First-principles data

PbN3Cl (P21/m, no. 11), +2.4% uniaxial strain along [001]; r2SCAN; lattice constant a 5.406 angstrom; lattice parameter b 4.192 angstrom; lattice parameter c 7.780 angstrom; density 5.457 g/cc; average nearest-neighbor distance 1.845 angstrom; shortest Cl–X distance (X in the first shell) 2.968 angstrom
HfNbCAl (P63mc, no. 186); PBEsol; lowest zone-center optical phonon frequency (negative if imaginary) 65.15 cm^-1; phonon-limited basal-plane resistivity at room temperature 17.63 μΩ cm; phonon-limited resistivity along the c axis at room temperature 18.22 μΩ cm; electron-phonon coupling strength λ 0.199; conduction-electron mean free path at room temperature 12.62 nm
SrMgZn2Ge2 (P-3m1, no. 164); r2SCAN; volume 20.8 Å^3/atom
Pb2O3 (P21/c), at 8 GPa; r2SCAN; distance from Pb to its farthest first-shell neighbor 2.859 angstrom; ΔV/V_0 -7.550 %
ordered Cd0.5Hg0.5S0.5Te0.5 (Cm, no. 8), +1.2% shear strain between [010] and [001]; PET-OMAD-S (machine-learned potential); energy relative to the unstrained structure 0.195 meV per atom; stress in shear 0.171 GPa
CaMnRhP2 (I-4m2, no. 119); PBEsol (remark: doubtful: it relaxed to a cell whose proportions differ from the given one's by over 8%); DOS within ~0.4 eV of E_F 0.514 states/eV per atom
SrMgAgZn (R3m, no. 160); r2SCAN; lattice constant a 4.693 angstrom; lattice parameter c 16.35 angstrom; density 4.555 g/cc; average nearest-neighbor distance 2.850 angstrom
ordered In0.75Al0.25P0.75Sb0.25 (Pmm2, no. 25), +3% biaxial strain in the (100) plane, other dimensions held; PBEsol; energy relative to the unstrained structure 20.59 meV per atom; mean biaxial stress (tension positive) 3.940 GPa
Ca2In2S5 (P-3m1, no. 164), +0.8% biaxial strain in the (0001) plane; r2SCAN+D3(BJ) (remark: without LO-TO splitting); highest phonon wavenumber at q = 0 (without LO–TO splitting) 419 cm^-1
SrRhCoAs2 (I-4m2, no. 119); AM05; calculated electronic band gap 0.00 eV
Sn6SeTe5 (C2/m, no. 12), on the lattice of Pb6SeTe5; r2SCAN0; calculated electronic band gap 0.95 eV
orthorhombic Cu3AsS4; HSE12s; calculated minimum direct band gap 1.677 eV [observed: smallest direct gap 1.44 eV (optical and photocurrent spectra)]
InBr3 (C2/m); HSE06+D3; calculated electronic band gap 3.85 eV
Ta2VN3 (P63/mmc, no. 194); r2SCAN; enthalpy of formation -1.08 eV/atom
MgBeH2F2 (C2); PET-MAD-S 1.6 (machine-learned potential) (remark: doubtful: the cell and its end members may not have kept one structure); alloy formation enthalpy from the I212121 parent compounds BeHF and MgHF -15.36 meV per atom
CuHg2GaSeS3 (P1, no. 1); PBEsol; transverse elastic wave velocity in the polycrystal 1.872 km s⁻¹; elastic-constant Debye temperature T_D 222.6 K